First-principles data

Al3PtMg3Ge2 (P-62m) by r2SCAN meta-GGA => volume 17.5 Å³/atom
Al2GaBAs4 (P3m1) by r2SCAN meta-GGA => volume 20.6 Å³/atom
MgRbSb (P4/nmm) by r2SCAN meta-GGA => volume 34.1 Å³/atom
KBeP (P-6m2) by vdW-DF2 => volume 21.5 Å³/atom
Nb6C2ON3 (Cm) by r2SCAN meta-GGA => volume 11.7 Å³/atom
TiReSSe3 (P3m1) by BEEF-vdW => volume 22.0 Å³/atom
Cd4Zn3S5Te2 (R3m), at 3 GPa by r2SCAN+D3(BJ) => volume 23.7 Å³/atom
AlBP2 (P-4m2), [110] axis strained uniaxially by -1% by r2SCAN meta-GGA => volume 15.8 Å³/atom
Li4Se3S (P3m1) by DFT-LDA => volume 17.4 Å³/atom
W2TaNbSi2 (Fmm2) by HSE06 hybrid DFT => volume 15.1 Å³/atom
Al5P2As3 (I-4m2) by GGA-PBEsol => volume 21.9 Å³/atom
CaO, [110] axis strained uniaxially by +0.8% by PET-OMat-S (machine-learned potential) => volume 14.2 Å³/atom [experimental value: unstrained CaO (Fm-3m): volume = 13.91 Å³/atom (diffraction)]
Zn3CaSe4 (R3m) by r2SCAN meta-GGA => volume 25.4 Å³/atom
CdLiPTe4 (I-4), [110] axis strained uniaxially by -0.8% by r2SCAN meta-GGA => volume 34.2 Å³/atom
In2Au2Ag (P-3m1) by mBEEF => volume 20.9 Å³/atom
AlIn2N3 (P63mc) by PET-MAD-S 1.6+D3(BJ) (machine-learned potential) => volume 13.6 Å³/atom
BiKSe2 (R3m), at 3 GPa by r2SCAN meta-GGA => volume 28.7 Å³/atom [experimental value: BiKSe2 (R-3m) at ambient pressure: volume = 30.22 Å³/atom (298 K, diffraction)]
AuPt3 (P-6m2) by GGA-PBEsol => volume 15.5 Å³/atom
Be2Cd3SSe4 (R3m) by vdW-DF3-opt1 => volume 23.0 Å³/atom
Mo3Nb (Fm-3m) by PBEsol+SOC => volume 15.9 Å³/atom
TiSc2N2 (R-3m) by PET-MAD-S 1.6 (machine-learned potential) => volume 13.1 Å³/atom
tetrarooseveltite (BiAsO4), (110) in-plane biaxial strain of -0.5% by PET-OMat-S (machine-learned potential) => volume 13.0 Å³/atom [experimental value: unstrained BiAsO4 (I41/a): volume = 12.58 Å³/atom (diffraction)]
RuGe (Pm-3m) by r2SCAN-L => volume 13.9 Å³/atom
MgCs2H4 (I4/mmm), [100] axis strained uniaxially by -0.8% by r2SCAN meta-GGA => volume 19.5 Å³/atom [experimental value: unstrained MgCs2H4 (Pnma): volume = 23.59 Å³/atom (diffraction)]
Ga3AlGeAs2Se (Cm) by MACE-MPA-0+D3(BJ) (machine-learned potential) => volume 23.2 Å³/atom
Tl2Mg6N (Fm-3m) by r2SCAN+SOC => volume 19.0 Å³/atom
Sn3SeTeS (C2) by GGA-PBEsol => volume 27.0 Å³/atom
Pb2ZnMgAs4 (I-4) by r2SCAN+SOC => volume 27.8 Å³/atom
Ti2HfS6 (C2/m) by rVV10 => volume 20.7 Å³/atom
SnSi5 (Imm2), [001] axis strained uniaxially by -1.5% by GFN1-xTB (tight binding) => volume 23.2 Å³/atom
MAX-phase InZr2N, (0001) in-plane biaxial strain of +1.5% by HSE06 hybrid DFT => volume 17.6 Å³/atom
InZn3LaBa (P3m1) by HSE12 => volume 27.9 Å³/atom